Computed values

Calculations on trigonal MnBa2O3 in No. 164 with rigid-ion Morse (force field) yield an atomic volume of 17.0 A^3/atom. Experimentally, MnBa2O3 (Cc) has a volume of 17.88 Å³/atom (diffraction).
Calculations on RhHf in Pm-3m with SevenNet-l3i5 (machine-learned potential) yield an elastic stiffness coefficient c11 of 169.2 GPa, an elastic stiffness coefficient c12 of 180.4 GPa and an elastic stiffness coefficient c44 of 38.46 GPa.
Calculations on monoclinic C3H3BrN2O3 in No. 11 with mBEEF (remark: doubtful: it includes the strain energy of another functional's geometry) yield an enthalpy of formation of -0.14 eV atom⁻¹.
With BEEF-vdW, we obtain for Fe9Al3O2 in P-3m1 a magnetic moment of 1.21 μB/atom.
Calculations on orthorhombic La6GePb2 in No. 38 with LDA (remark: doubtful: it includes the strain energy of another functional's geometry) yield an enthalpy of formation of -0.56 eV atom⁻¹.
With WC, we obtain for hexagonal CuNiPdY3Si3 in No. 174 (+2.4% equibiaxial strain in (0001)) a D(E) averaged from about 0.2 eV below to about 0.2 eV above E_F of 0.335 states/eV per atom.
Calculations on cubic AgSrBaP in No. 216 with AM05 yield an atomic volume of 28.4 A^3/atom.
Calculations on trigonal Ti3Sr2BaO9 in No. 164 (uniaxially strained by +1.6% along [11-20]) with SevenNet-0 (machine-learned potential) yield an atomic volume of 12.7 A^3/atom.
Calculations on orthorhombic AgPS3 in No. 71 with revPBE0 yield an E_onset (α = 10 μm⁻¹) of 4.404 eV, a power reflection coefficient at 589 nm of 13.74 %, a refractive index n (λ = 589 nm) of 2.178, an optical extinction coefficient at a wavelength of 589 nm of 0.000, a refractive index n (λ = 193 nm) of 2.542 and an optical extinction coefficient at a wavelength of 193 nm of 0.874.
With PET-MAD-S 1.6 (machine-learned potential), we obtain for tetragonal Bi in No. 139 an elastic stiffness coefficient c44 of 20.13 GPa, a ν_H of 0.409, a v_L (polycrystal) of 2.518 km s⁻¹, a transverse sound velocity v_t of the polycrystalline aggregate of 0.988 km s⁻¹ and a Debye characteristic temperature from elastic data of 106.2 K. Experiment gives Bi (R-3m) a longitudinal speed of sound of 2.18 km/s (bulk (plate) velocity) and a Debye temperature of 117 K (calorimetric, low-temperature limit). Experiment gives Bi (rhombohedral) a Poisson's ratio of 0.33 (polycrystal, derived from measured elastic moduli). Experiment gives Bi (α-As type, R-3m) a transverse speed of sound of 1140 m/s, or 1.14 km/s.
With PBEsol, we obtain for tetragonal Fe2CrCSn in No. 123 (+2% equibiaxial strain in (001)) a theoretical bandgap energy of 0.00 eV.
With r2SCAN, we obtain for TaNbN2 in Pmm2 (Pmm2 order with 33% unlike pairs) a theoretical bandgap energy of 0.00 eV.
With r2SCAN, we obtain for orthorhombic ZnBeSi2P4 in No. 39 (remark: doubtful: the gap is so narrow that the bands may be inverted) a hole effective mass (harmonic mean over directions) of 0.426 m₀.
With r2SCAN+D3(BJ), we obtain for tetragonal Zr2Si in No. 140 an enthalpy of formation of -0.87 eV atom⁻¹. When Zr2Si (I4/mcm) is measured, the formation enthalpy is -49.8 kcal/mol (298 K).
With SCAN+rVV10, we obtain for CsAsF4 in C2 a theoretical bandgap energy of 5.12 eV.
With WC, we obtain for monoclinic ZrPt2TeSe5 in No. 8 an atomic volume of 23.7 A^3/atom.
Calculations on rhombohedral GaTi2C in No. 160 with PBEsol yield a bulk modulus B of 149 GPa.
Calculations on monoclinic NbAlO4 in No. 12 with r2SCAN yield an atomic volume of 11.8 A^3/atom.
Calculations on rhombohedral Pt2Co7Y3 in No. 166 with PBEsol yield a D_calc of 9.987 g/cm^3, an average distance from each atom to its closest neighbor of 2.580 Å, a lattice parameter a of 4.986 Å, a c lattice constant of 24.78 Å and a mean distance between the platinum site and the 6 closest atoms of 2.566 Å.
With r2SCAN+rVV10, we obtain for TaMoCN in P3m1 a D(E) averaged from about 0.2 eV below to about 0.2 eV above E_F of 0.260 states/eV per atom.
Calculations on 1T-VTe2 in No. 164 (collinear AFM, moments changing sign from one (10-11) plane to the next) with rev-vdW-DF2 yield a D(E) averaged from about 0.4 eV below to about 0.4 eV above E_F of 0.840 states/eV per atom, a largest single-site spin moment (m_max) of 0.914 μB and a ΔE with respect to the FM-initialized state of 3.82 meV per V atom.
Calculations on monoclinic InPt2Pd4La2 in No. 12 with r2SCAN yield an enthalpy of formation of -0.86 eV atom⁻¹.
Calculations on trigonal Re2TiS4Se2 in No. 156 (pressurized to 4 GPa) with r2SCAN+D3(BJ) yield a theoretical bandgap energy of 0.00 eV.
With AK13, we obtain for cubic perovskite NbKO3 (uniaxial strain ∥ [001]: +3%, transverse dimensions constant) a median optical transition energy of 4.990 eV.
Calculations on trigonal Ga3InN3Sb in No. 156 with PET-MAD-S 1.6 (machine-learned potential) yield an atomic volume of 16.6 A^3/atom.
Calculations on KLi2Ag3O6 in C2/m with MACE-MPA-0 (machine-learned potential) yield an atomic volume of 14.3 A^3/atom.
With r2SCAN, we obtain for triclinic BiAg6SbTe4Se4 in No. 1 a theoretical bandgap energy of 0.00 eV.
Calculations on rhombohedral FeKS3 in No. 166 with PBEsol yield an enthalpy of formation of -0.59 eV atom⁻¹.
With MS0, we obtain for Si in Ia-3 (+3.6% uniaxial strain along [001], other dimensions held) an elastic strain energy of 14.48 meV per atom and a tension-positive uniaxial stress of 7.039 GPa.
With rev-vdW-DF2, we obtain for monoclinic AgTe2O5 in No. 15 a theoretical bandgap energy of 0.00 eV.
With r2SCAN, we obtain for orthorhombic FeTa5 in No. 65 (collinear AFM, moments changing sign from one (010) plane to the next) a D_calc of 15.74 g/cm^3 and an average distance from each atom to its closest neighbor of 2.731 Å.
With mBEEF, we obtain for cubic RhFeTiGe in No. 216 a magnetic moment of 0.25 μB/atom.